Calculated properties

bond-order (force field) run on cadmium telluride (CdTe) finished: V/N = 34 Å3/atom [measured: volume 34.01 Å³/atom (diffraction)]
DFT (PBE) run on Fe₂CoNi (P4/mmm), (110) face, 6.2 Å thick layer finished: average distance from each atom to its closest neighbor = 2.411 Å, slab thickness between the outermost nuclei = 4.184 Å, minimum nearest-neighbour distance = 2.354 Å
DFT (PBEsol) run on lithium aluminate (LiAlO₂) (P4₁2₁2), neutral V_Li center, 32 atoms/cell finished: calculated width of the largest electronic gap close to EF = 4.594 eV, calculated gap between the highest occupied and lowest unoccupied levels = 0.000 eV
MEAM (force field) run on Pt₂Al₃ (P3̄m1) finished: V/N = 16 Å3/atom
PBE+D3 run on antimony selenide (Sb₂Se₃) (Pnma), two-dimensional crystal, thickness 1 layer finished: ΔHf = -0.2 eV per atom
DFT (PBEsol) run on cobalt disilicide (CoSi₂) (P4/mmm), (110) face, 5.7 Å thick layer finished: average distance from each atom to its closest neighbor = 2.283 Å, slab thickness between the outermost nuclei = 4.062 Å, minimum nearest-neighbour distance = 2.231 Å
PET-OMat-S (machine-learned potential) run on MnP-type NiSi (Pnma), neutral Si-on-Ni antisite, 32-atom cell, Ni-rich finished: formation energy E_f = 3.5 eV
MEAM (force field) run on Ni₃Cu (I4/mmm) finished: V/N = 11 Å3/atom
DFT (PBE) run on FeCoMn₂ (F4̄3m) finished: average DOS within approximately ±0.2 eV of the Fermi level = 1.022 states/eV per atom, mean Fermi speed = 1.838 10⁵ m/s, spin polarization P close to the Fermi level = 66.55 %, largest local spin magnetic moment μ_spin = 2.583 Bohr magnetons
r2SCAN meta-GGA run on PbGeCSi (R3m), N_C center, 25% N substitution finished: average DOS within approximately ±0.4 eV of the Fermi level = 0.140 states/eV per atom
DFT-LDA run on PbSiAs₂ (R3m), two-dimensional crystal, 2-layer slab (remark: doubtful) finished: E_vac − EF = 4.0 eV
DFT (PBEsol) run on RhAl5 (Amm2), neutral Rh vacancy, 36-atom cell, Rh-rich finished: formation energy E_f = 2.7 eV